Compound  Space group  Case  experimental value  Theory  Remark  Result
ReO3-type AlF₃  -  uniaxially strained by +1.5% along [001]  unstrained AlF3 (R-3c): band gap = 11.0 eV (approximate value)  HSE06@PBE  -  calculated Eg 9.87 eV
GaAlIn₂Sc₂N₆  #8  -  -  PET-OMat-S (machine-learned potential)  -  E_f -0.86 eV/atom
Ga3PAs2  Cm  Imm2 order  -  GW (G₀W₀@PBE)  -  calculated Eg 1.69 eV
zinc-blende HgSe  -  -  volume = 28.07 Å³/atom (diffraction)  DFT-PBEsol  -  average volume per atom 29.0 Å³ per atom
Ag3CuCo2Sn2  Amm2  -  -  DFT-PBEsol  -  a-axis length 4.503 Å; lattice parameter b 5.704 Å; lattice parameter c 9.731 Å; crystallographic density Dx 9.864 g/cm³; average nearest-neighbor distance ⟨dNN⟩ 2.642 Å; smallest first-neighbour distance of cobalt 2.412 Å
CdCaS₂O₈  #38  uniaxially strained by -1.2% along [100]  -  SevenNet-0 (machine-learned potential)  -  average volume per atom 12.9 Å³ per atom
anhydrite (CaSO₄)  -  uniaxially strained by -1.6% along [100]  CaSO4 (Cmcm): a = 6.993, b = 6.241, c = 7.001 Å (diffraction, on the paper's own axes); unstrained CaSO4 (Cmcm): density = 2.97 g/cm³ (298 K)  DFT-r2SCAN  -  a-axis length 6.886 Å; lattice parameter b 6.233 Å; lattice parameter c 7.011 Å; crystallographic density Dx 3.005 g/cm³; average nearest-neighbor distance ⟨dNN⟩ 1.620 Å; smallest first-neighbour distance of sulfur 1.474 Å
TiSrSi₂  #26  -  -  MS2  -  density of electronic states g(E) within roughly 0.2 eV on either side of the Fermi level 0.756 states/eV per atom
ZnMg₇O₈  #10  at p = 1.5 GPa  -  PBE+D3(BJ)  -  calculated Eg 3.84 eV
L10 PdFe  -  -  ordered moment = 3.01 μB (for Fe, extrapolated from room temperature to 0 K, by neutron diffraction)  LAK  -  density of electronic states g(E) within roughly 0.2 eV on either side of the Fermi level 0.531 states/eV per atom; mean Fermi velocity ⟨vF⟩ 5.732 10⁵ m/s; spin polarization near the Fermi level -55.10 %; max. atomic spin moment ms 3.226 μB
WO3  Pm-3m  +2.4% biaxial strain in the (001) plane  WO3 (P21/c): band gap = 2.6 eV (n-type)  HSE06@PBE  -  calculated Eg 2.02 eV
CdMg₂Cu₃Sb₄  #111  at p = 8 GPa  -  DFT-PBE  -  density of electronic states g(E) within roughly 0.2 eV on either side of the Fermi level 0.330 states/eV per atom
NbTaNa₂O₆  #6  -  -  DFT-PBEsol  -  crystallographic density Dx 5.599 g/cm³; average nearest-neighbor distance ⟨dNN⟩ 2.047 Å; a-axis length 3.971 Å; lattice parameter b 3.931 Å; lattice parameter c 7.898 Å; angle between the a and c axes of the conventional cell 90.26 °
Y2CdSe4  P3m1  at 1.5 GPa  -  DFT-HSE06  -  calculated min. direct gap 1.401 eV
Sn₂Mo  #180  ε_biax = -1.6% in the (0001) plane  -  DFT-PBE  -  average volume per atom 19.5 Å³ per atom
WTiC₂  #25  -  -  MACE-MPA-0 (machine-learned potential)  -  average volume per atom 10.5 Å³ per atom
AlIn₂Sc₂N₅  #160  -  -  PET-OMat-S+D3(BJ) (machine-learned potential)  without LO-TO splitting  maximum zone-center phonon frequency (no LO-TO splitting) 661 cm⁻¹
SrFI  P4/nmm  -  -  DFT-PBE  -  average volume per atom 30.0 Å³ per atom
Fe₂BaSe₄  #182  -  -  LAK  -  calculated min. direct gap 1.387 eV
wurtzite AlAs  P63mc  -  -  LAK  -  energy relative to zinc blende 9.86 meV per atom
SnSiC₂  #160  -  -  BLYP  -  effective mass of electrons 0.33 m_0
InBAs2  R3m  -  -  DFT-r2SCAN  -  average volume per atom 20.8 Å³ per atom
GaIn₂Te₂Se  #71  -  -  DFT (LDA)  -  average volume per atom 25.7 Å³ per atom
MoTiN₂  #25  ε_biax = +1% in the (100) plane  -  DFT-PBEsol  -  calculated Eg 0.00 eV